Simulation summary

| Crystal | Space group | expt. | Theory | V/N [Å³ per atom] |
|---|---|---|---|---|
| Ba$_{3}$Ni$_{2}$Sr$_{15}$ | R3m, No. 160 | - | DFT (r2SCAN) | 52.4 |
| F$_{2}$FeO$_{3}$Ru | P-1, No. 2 | - | DFT (r2SCAN) | 10.9 |
| TlPaOBr4 | C2/m | - | rev-vdW-DF2 | 30.8 |
| Cs2MnSe2 | Ibam | volume = 36.33 Å³/atom (diffraction) | r2SCAN+rVV10 | 35.6 |
| KPaO3 | Pm-3m | - | DFT (r2SCAN) | 16.5 |
| Cl$_{4}$K$_{3}$Mg$_{2}$P | R-3m, No. 166 | - | r2SCAN+rVV10 | 27.3 |
| AgBaYSe3 | Cmcm | volume = 26.36 Å³/atom (diffraction) | DFT (r2SCAN) | 27.2 |
| BaRuSbF | P4/mmm | - | DFT (r2SCAN) | 22.9 |
| F$_{7}$Fe$_{3}$K$_{2}$O$_{2}$ | C2, No. 5 | - | r2SCAN+U | 13.3 |
| K4PbO4 | Cmcm | K4PbO4 (P-1): volume = 20.79 Å³/atom (diffraction) | DFT (r2SCAN) | 21.0 |
| Ti2FeBe | Fm-3m | - | DFT (PBE) | 12.9 |
| Cl$_{3}$H$_{3}$O$_{2}$P$_{2}$ | Cm, No. 8 | - | r2SCAN+D4 | 18.8 |
| CoGa$_{4}$Re | F222, No. 22 | - | DFT (r2SCAN) | 13.8 |
| Co$_{2}$La | Cmcm, No. 63 | - | DFT (PBE) | 16.5 |
| BaO$_{3}$PdSr | Imm2, No. 44 | - | DFT (r2SCAN) | 16.3 |
| F$_{6}$TiV | P312, No. 149 | - | r2SCAN+U | 12.3 |